DFT results

[HISS] orthorhombic TaRuPtCu (space group #47): calculated band gap = 0.0 eV
[rVV10] tetragonal Mg4Au3Ga (space group #123) (remark: doubtful: it includes the strain energy of another functional's geometry): ΔEf = -0.5 eV per atom
[revTPSS] orthorhombic Ta4CN3 (space group #35): calculated band gap = 0.0 eV
[PET-OMat-S (machine-learned potential)] tetragonal IrPtSn4 (space group #123): average volume per atom = 23 A^3/atom
[r²SCAN+rVV10] trigonal GeV2S4Se2 (space group #164): bulk modulus B = 41 GPa
[HSE06+D3] 3R-zinc indium sulfide, (0001) biaxial strain, ε = +1.5%: average volume per atom = 23 A^3/atom [experiment: unstrained ZnIn2S4 (R3m): volume 22.65 Å³/atom (diffraction)]
[r²SCAN+rVV10] tetragonal VIrRh2 (space group #123): density of states within about 0.4 eV of the Fermi energy = 0.624 states/eV per atom
[WC] tetragonal TaPdAl (space group #107): calculated band gap = 0.0 eV
[DFT-r2SCAN] tetragonal CdZn3O4 (space group #115): ΔEf = -1.5 eV per atom
[optB86b-vdW] ZrTiMoN3 (space group P312): ΔEf = -1.3 eV per atom
[CHGNet 0.3.0 (machine-learned potential)] BaPt2Zn2 (space group I4/mmm), at 2 GPa: average volume per atom = 21 A^3/atom
[DD-r²SCANH] 8H-SiC (space group P63mc), -1.5% uniaxial strain along [0001]: calculated minimum direct energy gap = 4.184 eV [experiment: unstrained SiC (cubic, F-43m): smallest direct gap 6.0 eV (300 K)]
[DFT-r2SCAN] orthorhombic AgAlTe2 (silver aluminum telluride) (space group #31), +1.6% equibiaxial strain in (100), other strain components zero: calculated minimum direct energy gap = 0.353 eV [experiment: unstrained AgAlTe2 (I-42d): band gap 2.27 eV]
[evGW@r²SCAN] rock-salt magnesium selenide, applied [110]–[001] shear of +5.4%: calculated minimum direct energy gap = 4.176 eV [experiment: unstrained MgSe (zinc blende, F-43m): band gap 4.05 eV (300 K)]
[DFT-r2SCAN] rhombohedral CsRb2BiF6 (space group #146), (0001) biaxial strain, ε = +0.5%: elastic strain energy = 0.174 meV atom⁻¹, mean in-plane stress σ∥ (positive = tensile) = 0.243 GPa
[DFT-PBEsol] MgCd4Se5 (space group I-4): electron band mass = 0.09 m0